Simulation summary

When TiSiC₂ (R3m, No. 160) (uniaxial strain ∥ [0001]: +1%) is calculated with PET-OMat-S (machine-learned potential), the volume is 12 Å³ per atom.
We ran PET-MAD-S 1.6 (machine-learned potential) on PbSnCu₆ (Pmm2, No. 25) and found that its lowest optical phonon at the zone centre (negative if imaginary) is 70.58 cm⁻¹.
When Co₄GdMg (F4̄3m, No. 216) is calculated with PET-OMat-S (machine-learned potential) (remark: not the ground state), the formation energy is -0.1 eV per atom.
When niobium arsenide (I4₁md, No. 109) (fixed NbP cell) is calculated with PBEsol, the shear modulus (Hill average) is 112.6 GPa, the Young's modulus (Hill average) is 296.2 GPa, the elastic constant C11 is 409.5 GPa, the elastic constant C12 is 248.0 GPa, the elastic constant C13 is 204.5 GPa and the elastic constant C33 is 316.6 GPa.
We ran TPSS on Pb2TiSnO6 (Pmm2) (remark: doubtful: it includes the strain energy of another functional's geometry) and found that its formation energy is -1.9 eV per atom.
When Cd2AsI (R-3m) (+2% biaxial strain in the (10-10) plane) is calculated with PBEsol, the strain normal to the (10-10) plane is -1.790 %.
When SnSi4C5 (R3m) (-1.2% biaxial strain in the (10-10) plane) is calculated with LDA, the energy relative to the unstrained cell is 5.188 meV/atom and the mean in-plane stress, positive in tension is -6.187 GPa.
When Ga₂TlP₃ (I4̄m2, No. 119) (fixed TlIn₂P₃ cell) is calculated with LDA (remark: doubtful), the shear modulus (Hill average) is 34.46 GPa, the Young's modulus (Hill average) is 77.17 GPa, the elastic constant C11 is 81.58 GPa, the elastic constant C12 is 3.32 GPa, the elastic constant C13 is 16.02 GPa and the elastic constant C33 is 70.61 GPa.
Experimentally, InS (Pnnm) has a volume of 23.29 Å³/atom (diffraction). When indium monosulfide (R3m, No. 160) is calculated with PBE+D3(BJ), the volume is 26 Å³ per atom.
When AlTaO4 (P2/c) is calculated with SevenNet-0 (machine-learned potential), the energy relative to the Pnc2 structure is -32.85 meV/atom.
We ran PBE on a sheet of CdGeI₆ (+0.8% equibiaxial in-plane strain) and found that its energy relative to the unstrained cell is 0.129 meV/atom and its mean in-plane stress, positive in tension is 0.148 N/m.
We ran r2SCAN on silver copper sulfide (Cmcm, No. 63) (uniaxial strain ∥ [100]: +2.4%) and found that its longest distance from Cu to its first shell of neighbours is 2.302 Å and its mean transverse strain is -1.112 %.
Experiment gives MoS1.5Se0.5 (alloy, P63/mmc) an optical gap of 1.79 eV (1 layer, photoluminescence). We ran PBE+D3(BJ) on ordered MoS₁.₅Se₀.₅ (P3m1, No. 156) (uniaxial strain ∥ [0001]: -2%) and found that its calculated band gap is 0.6 eV.
When ordered InP₀.₅As₀.₅ (P4̄m2, No. 115) ((001) biaxial strain, ε = -0.5%) is calculated with PBEsol, the lattice constant a is 4.202 Å, the lattice constant c is 6.003 Å, the density is 5.256 g/cm³, the mean distance to the nearest neighbour is 2.568 Å, the shortest distance from In to its first shell of neighbours is 2.554 Å and the longest distance from In to its first shell of neighbours is 2.611 Å.
We ran PBE+D3 on zinc silicon nitride (R3̄m, No. 166) and found that its elastic constant C13 is 91.87 GPa, its elastic constant C33 is 482.8 GPa, its elastic constant C44 is 60.50 GPa, its Poisson's ratio (Hill average) is 0.283, its longitudinal speed of sound in a polycrystal is 8.301 km/s and its transverse speed of sound in a polycrystal is 4.568 km/s.
We ran TASK on CaCo2S4 (Fd-3m) (remark: doubtful) and found that its hole mass (harmonic mean over directions) is 1.763 m_e.